Simulation summary

ε-molybdenum(VI) oxide
functional: GLLB-SC
calculated band gap: 3.34 eV
experiment: MoO3 (Pnma): band gap 2.9 eV (crystalline)

rock-salt lead telluride
functional: r2SCAN
volume: 34.7 Å³/atom
experiment: volume 33.60 Å³/atom (diffraction)

indium(I) chloride (InCl) (Cmcm, No. 63), (0 0 1) surface plane, 9.0 Å thick film
functional: r2SCAN
mean distance to the nearest neighbour: 2.801 Å
distance between the film's outermost nuclei: 6.415 Å
shortest distance between two atoms: 2.729 Å

Sc$_{2}$Ge$_{2}$Te$_{5}$ (P$\bar{3}$m1, No. 164), Va$_\text{Sc}$ (q = 0) defect, pure-element reservoirs, 36-atom supercell
functional: MACE-MPA-0 (machine-learned potential)
remark: doubtful: it includes the strain energy of another functional's geometry
formation energy: 3.62 eV

AlIn2GaSe4 (I222)
functional: PET-OMat-S (machine-learned potential)
remark: doubtful: the cell and its end members may not have kept one structure
energy of mixing from In3GaSe4 and Al3GaSe4 in the I-42m structure: 88.08 meV/atom

Zr$_{3}$Se$_{2}$S$_{4}$ (P$\bar{1}$, No. 2), sheet, 2-layer slab
functional: r²SCAN+D3(BJ)
cleavage energy: 0.34 J/m2

2H-TaS2 (P63/mmc), sheet, 4 layers
functional: PBE+D3(BJ)
work function: 5.93 eV
experiment: TaS2 (P63/mmc): work function 5.6 eV

BiTeI, sheet, under +0.75% of biaxial strain in its plane
functional: RPBE
calculated widest gap near the Fermi level: 1.578 eV
calculated gap between filled and empty levels: 1.578 eV

LiAgTaNbO6 (C2), neutral Li interstitial, 30-atom cell
functional: PBE
largest shift of a host atom: 0.175 Å

Zn$_{3}$Cd$_{2}$MgO$_{6}$ (P31m, No. 157)
functional: PBEsol
longitudinal speed of sound in a polycrystal: 5.357 km/s
transverse speed of sound in a polycrystal: 2.314 km/s
elastic Debye temperature: 330.1 K

B2 iron rhodium (Pm$\bar{3}$m, No. 221), (1 1 0) surface plane, 6.3 Å thick film
functional: r2SCAN
density of states within about 0.2 eV of the Fermi level: 0.546 states/eV per atom
spin polarisation near the Fermi level: -67.71 %
largest spin moment on one atom: 3.404 μB

In$_{3}$P$_{2}$Sb (P3m1, No. 156), (11$\bar{2}$0) surface plane, 6.5 Å thick film
functional: PBEsol
ionization potential: 5.01 eV

Nb2CN (P-3m1)
functional: PET-MAD-S 1.6 (machine-learned potential)
volume: 11.0 Å³/atom

GeSi$_{3}$O$_{8}$ (P2/m, No. 10), Si$_\text{Ge}$ (q = 0) defect, pure-element reservoirs, 48-atom supercell
functional: PBE
formation energy: -3.17 eV

Nb$_{2}$LiNaO$_{6}$ (R3, No. 146)
functional: HSE06@PBE
calculated widest gap near the Fermi level: 5.977 eV
calculated gap between filled and empty levels: 5.977 eV

orthorhombic magnesium silicon nitride, (0 1 0) surface plane, 12.9 Å thick film
functional: r2SCAN
electron affinity: 2.18 eV